Simulation summary

At the r2SCAN+rVV10 level, Rb3Mn6As5 in No. 99 shows a calculated E_gap of 0.00 eV.
According to r2SCAN, BaGeF6 in R-3m has a calculated E_gap of 6.99 eV.
According to DD-r2SCANH with spin-orbit coupling, KCu3S2 in C2/m has a calculated E_gap of 1.71 eV. As measured, it has a band gap of 1.46 eV (powder, UV-vis absorption).
According to HSE06, RbAuSe2 in No. 127 has a calculated E_gap of 1.77 eV.
According to HSE06, CsAuTeO5 in C2/m has a calculated E_gap of 4.06 eV.
At the HSE06 level, LuCuMo2O8 in P-1 shows a calculated E_gap of 1.69 eV.
According to HSE06, anhydrite (CaSO4) in Cmcm has a calculated E_gap of 8.09 eV.
According to HSE06, Ba2YGaPo5 in No. 36 has a calculated E_gap of 0.57 eV.
At the HSE06 level, Mg4P2Te in No. 227 shows a calculated E_gap of 2.21 eV.
According to r2SCAN, CaMnN in No. 131 has a calculated E_gap of 0.00 eV.
According to HSE06, LiAl(PO4)(OH) in No. 2 has a calculated E_gap of 8.01 eV.
According to HSE06, nadorite (PbSbO2Cl) has a calculated E_gap of 2.84 eV.